First-principles data

Crystal	Symmetry	Case	Theory	Remark	Result	lab value
tetragonal TaMoVO6	P-42_1m, #113	(100) face, 4.8 Å slab	hybrid DFT (HSE06)	doubtful: differences from other cells or methods may come from unequal k-meshes, smearings or other settings	highest spin moment of any atom 1.431 μ_B	-
trigonal RhRb2F6	P-3m1, #164	(11-20) face, 8.8 Å slab	hybrid DFT (HSE06)	-	highest spin moment of any atom 0.702 μ_B	-
Sn2Ti2ZrSe10	-	V_Ti⁰ in a sheet, 30 atoms/cell	BEEF-vdW	-	highest spin moment of any atom 0.241 μ_B	-
rhombohedral OsCoF6	R-3, #148	-	hybrid DFT (HSE06)	-	highest spin moment of any atom 2.775 μ_B	-
YBr3	-	neutral Br vacancy in a sheet, 32-atom cell	DFT (r2SCAN)	doubtful: the cell's symmetry or starting geometry may have kept it from a lower structure	highest spin moment of any atom 0.139 μ_B	-
MnGeCl4	C2/m	-	PBEsol+SOC	-	highest spin moment of any atom 4.424 μ_B; maximum magnitude of the site-projected orbital moment 0.003 μ_B	-
wolframite-type NiMoO4	P2/c	-	r²SCAN+rVV10	not the ground state	highest spin moment of any atom 1.642 μ_B	NiMoO4 (C2/m): ordered moment = 1.62 μB (for Ni, 1.5 K, neutron powder diffraction)
triclinic MnAuK2Br6	P-1, #2	-	DFT (LDA)	-	highest spin moment of any atom 3.585 μ_B	-